Within PBEsol, CaSrTi2O6 in P4/mmm (P = 6 GPa) (remark: doubtful) is found to have a hole mass (harmonic mean over directions) of 1.083 m_e.

GeSi2N4 in Pm (biaxially strained by +2% in the (001) plane) was studied in GFN1-xTB (tight binding), where its electron effective mass equals 0.85 m_e.

Within PBEsol, Pb2SnTiS6 in Pmm2 is found to have a density of states within about 0.2 eV of the Fermi level of 0.115 states/eV per atom.

Within SevenNet-l3i5 (machine-learned potential), Ba2TiPbO6 in Amm2 (+1.2% biaxial strain in the (100) plane) is found to have an energy relative to the unstrained cell of 1.780 meV/atom and a mean in-plane stress, positive in tension of 1.510 GPa.

Within PET-MAD-S 1.6 (machine-learned potential), MgSnPAs in R3m is found to have a lowest optical phonon at the zone centre (negative if imaginary) of 51.06 cm⁻¹.

Rb2AgInCl6 double perovskite in Fm-3m (-1.5% biaxial strain in the (001) plane) was studied in r2SCAN (remark: doubtful), where its hole mass (harmonic mean over directions) equals 0.649 m_e.

Li5NCl2 in R-3m (+0.75% uniaxial strain along [1-100]) was studied in PBEsol (remark: without LO-TO splitting), where its highest zone-center phonon equals 655 cm-1.

TiTaNb2N4 in P4/mmm (P = 1.5 GPa) was studied in PW91, where its density of states within about 0.2 eV of the Fermi level equals 0.448 states/eV per atom.

Within PBEsol, GdLaAg4Sn4 in P4mm (biaxially strained by +1% in the (110) plane) is found to have a largest spin moment on one atom of 6.746 μB, an energy relative to the unstrained cell of 1.615 meV/atom and a mean in-plane stress, positive in tension of 1.227 GPa.

In the lab, Ni3Sn2S2 (R-3m) shows a = 5.461, c = 13.188 Å and a density of 6.97 g/cm³ (rhombohedral, calculated from X-ray cell). shandite-type Ni3Sn2S2 in R-3m was studied in PBEsol, where its lattice constant a equals 5.420 Å, its lattice constant c equals 13.04 Å, its density equals 7.172 g/cm³, its mean distance to the nearest neighbour equals 2.315 Å, its shortest distance from Sn to its first shell of neighbours equals 2.678 Å and its longest distance from Sn to its first shell of neighbours equals 2.852 Å.

A 2D form of MnBiSbTe4 was studied in rSCAN, where its hole mass (harmonic mean over directions) equals 0.337 m_e and its largest spin moment on one atom equals 4.363 μB.

B6O in R-3m (+0.8% uniaxial strain along [1-100]) was studied in PBEsol, where its static dielectric constant equals 6.5.

ErMn12C6 in R-3m was studied in PBE, where its lattice constant a equals 9.260 Å and its lattice constant c equals 7.520 Å.

Ga2SeS in P-6m2 was studied in PBE+D3(BJ), where its calculated band gap equals 1.03 eV.

Within SevenNet-l3i5+D3(BJ) (machine-learned potential), AlYLu2O6 in R32 is found to have a volume of 13.2 Å³/atom.

AlIn2GaS6 in R3 was studied in PBE+D3, where its calculated smallest direct gap equals 1.085 eV.

Within PBEsol, ScAl3B2N6 in P1 is found to have an electron effective mass of 0.67 m_e.

h-BN in P63/mmc (+1.6% uniaxial strain along [1-100]) was studied in rev-vdW-DF2, where its electron effective mass equals 0.52 m_e.

Within PET-MAD-S 1.6 (machine-learned potential), InScAlN3 in P3m1 is found to have an elastic constant C44 of 56.81 GPa, a Poisson's ratio (Hill average) of 0.323, a longitudinal speed of sound in a polycrystal of 7.139 km/s, a transverse speed of sound in a polycrystal of 3.648 km/s and an elastic Debye temperature of 511.7 K.

LuYAl2O6 in P4/mmm was studied in PBEsol, where its formation energy equals -3.31 eV/atom.

Within PET-OMat-S (machine-learned potential), MnCuZnAl in P4mm is found to have a shear modulus (Hill average) of 56.59 GPa, a Young's modulus (Hill average) of 146.1 GPa, an elastic constant C11 of 196.5 GPa, an elastic constant C12 of 57.19 GPa, an elastic constant C13 of 103.0 GPa and an elastic constant C33 of 133.0 GPa.

Within PBE, PtPd3Ge4 in Pm (lattice fixed to that of PtNi3Ge4) is found to have a calculated band gap of 0.00 eV.

NiPd in R-3m was studied in PBE, where its Drude plasma energy (along c) equals 5.619 eV, its resistivity times mean free path, ρλ (mean over directions) equals 6.260 10⁻¹⁶ Ω m², its resistivity times mean free path, ρλ (in the basal plane) equals 5.824 10⁻¹⁶ Ω m² and its resistivity times mean free path, ρλ (along c) equals 7.364 10⁻¹⁶ Ω m².

Within PBEsol, Rb4Ca3CdCl12 in Im-3m (-0.75% [001] uniaxial strain) is found to have a calculated band gap of 4.54 eV.

Within r2SCAN, hexagonal close-packed Zn is found to have a density of states within about 0.2 eV of the Fermi level of 0.239 states/eV per atom and a mean Fermi velocity of 11.17 10⁵ m/s.

Si2GeSn in P-6m2 (-1.2% biaxial strain in the (0001) plane) was studied in optB88-vdW, where its density of states within about 0.2 eV of the Fermi level equals 0.126 states/eV per atom.

NaSbSeTe in P3m1 was studied in PET-OMat-S (machine-learned potential) (remark: doubtful: it relaxed to a cell whose proportions differ from the given one's by over 8%), where its volume equals 37.4 Å³/atom.

Within PBE, Pb2SnTiO6 in Pmm2 is found to have a volume of 13.8 Å³/atom.

Within WC, Sc2O2Se in I4/mmm (P = 9 GPa) is found to have a calculated smallest direct gap of 2.065 eV.

Within LDA, CuGaOTe in R3m (at 2 GPa) (remark: doubtful) is found to have a mean Fermi velocity of 5.797 10⁵ m/s.

NiO in R-3m (+2.4% biaxial (11-20) strain at constant perpendicular cell length) was studied in MACE-MPA-0 (machine-learned potential), where its energy relative to the unstrained cell equals 16.48 meV/atom and its mean in-plane stress, positive in tension equals 11.20 GPa.

Within PBEsol, ScAl2N3 in P3m1 (remark: without LO-TO splitting) is found to have a highest zone-center phonon of 765 cm-1.